Simulation summary

| crystal | symmetry | system | functional | remark | result | expt. |
|---|---|---|---|---|---|---|
| Y₂BiO₂ | I4/mmm, No. 139 | uniaxial strain ε = +4.5% along [100] | HSE06 | - | lowest optical-branch frequency at the BZ center (negative for an imaginary mode) 55.36 cm^-1 | - |
| Cs₄AuCuAs₂ | C2/m, No. 12 | - | PBEsol | doubtful | static dielectric constant κ 14.1 | - |
| ordered BeZnSe₁.₅Te₀.₅ | R3m, No. 160 | - | r²SCAN | - | electron effective mass 0.18 m0 | - |
| Ta | Im-3m, No. 229 | under +2.25% shear between [110] and [001] | mBEEF | - | DOS within ~0.2 eV of E_F 1.315 states/eV per atom; average electron speed at the Fermi level 6.221 10⁵ m/s; strain energy 1.972 meV per atom; tangential stress 1.552 GPa | - |
| CsKSbF6 | P3m1 | - | PBEsol | - | bulk modulus B_0 21 GPa | - |
| ordered Mg₀.₅Cd₀.₅Ga₂O₄ | F-43m, No. 216 | - | HISS | - | calculated bandgap 5.09 eV | - |
| ordered ScSi₀.₅Ge₀.₅Se₃ | R3, No. 146 | - | MACE-MPA-0+D3(BJ) (machine-learned potential) | - | lowest optical-branch frequency at the BZ center (negative for an imaginary mode) 69.15 cm^-1 | - |
| 3R-InSe | - | -1% (0001) biaxial strain | rev-vdW-DF2 | - | strain energy 1.397 meV per atom; mean biaxial stress (tension positive) -0.745 GPa | - |
| ordered CdSn₀.₅Ge₀.₅P₂ | I-4, No. 82 | - | HSE06 | - | lowest optical-branch frequency at the BZ center (negative for an imaginary mode) 64.37 cm^-1 | - |
| HfMnPt₂ | I4/mmm, No. 139 | - | PBEsol+SOC | - | DOS within ~0.2 eV of E_F 0.708 states/eV per atom; maximum site-projected spin moment 3.445 μB; maximum absolute m_orb over all atomic sites 0.024 μB | - |
| MgSi | Pnma | - | PBEsol | - | mean atomic volume 18.7 Å³/atom | - |
| ScZr₃N₄ | Cmmm, No. 65 | - | PBEsol | - | mean atomic volume 11.6 Å³/atom | - |
| Li₄AuNI₂ | Immm, No. 71 | - | HSE06 | - | theoretical density 4.817 g/cm³; nearest-neighbor distance averaged over all atoms 2.221 Å; lattice parameter along the a axis 4.084 Å; cell parameter along the b axis 6.695 Å; unit-cell edge length c 12.42 Å; mean distance between the gold site and the 2 closest atoms 2.042 Å | - |
| Ba₂H₃Cl | P-3m1, No. 164 | - | PBEsol | - | electron effective mass 0.53 m0 | - |
| Zr₂Co | I4/mmm, No. 139 | - | r²SCAN | - | mean atomic volume 18.7 Å³/atom | Zr2Co (I4/mcm): volume = 18.62 Å³/atom (diffraction) |
| TiV₂CN₂ | P3m1, No. 156 | - | PET-OMat-S (machine-learned potential) | - | lowest optical-branch frequency at the BZ center (negative for an imaginary mode) 189.2 cm^-1 | - |
| As₄Se₃ | R-3m, No. 166 | - | MACE-MPA-0+D3(BJ) (machine-learned potential) | - | elastic stiffness c44 31.43 GPa; ν_VRH 0.300 | - |
| Ca₃Hf₃Sb₂P₄ | P-1, No. 2 | - | r²SCAN | - | DOS within ~0.4 eV of E_F 0.162 states/eV per atom | - |
| Au₄CuSi | P4/mmm, No. 123 | - | PET-OMat-S (machine-learned potential) | without LO-TO splitting | highest-frequency Γ mode without LO–TO splitting 230 cm^-1 | - |
| Be2SnSiP4 | I-4 | +2% biaxial strain in the (001) plane | r²SCAN | without LO-TO splitting | highest-frequency Γ mode without LO–TO splitting 576 cm^-1 | - |
| Cu4AlGaS6 | Cm | - | PBEsol | - | DOS within ~0.4 eV of E_F 0.491 states/eV per atom | - |
| Lu2ZrO5 | C2/c | - | SevenNet-l3i5 (machine-learned potential) | without LO-TO splitting | highest-frequency Γ mode without LO–TO splitting 676 cm^-1 | - |
| ordered Zn₀.₂Cd₀.₈Se | R3m, No. 160 | - | PBEsol | - | lowest optical-branch frequency at the BZ center (negative for an imaginary mode) 24.69 cm^-1; average lattice thermal conductivity at 300 K 5.088 W/mK; lattice contribution to the thermal conductivity normal to the c axis at 300 K 5.108 W/mK; direction-averaged lattice contribution to the thermal conductivity at 300 K with every element isotopically pure 5.183 W/mK | - |
| SrCa₂NAs | P4/mmm, No. 123 | - | GAM | - | mean atomic volume 24.4 Å³/atom | - |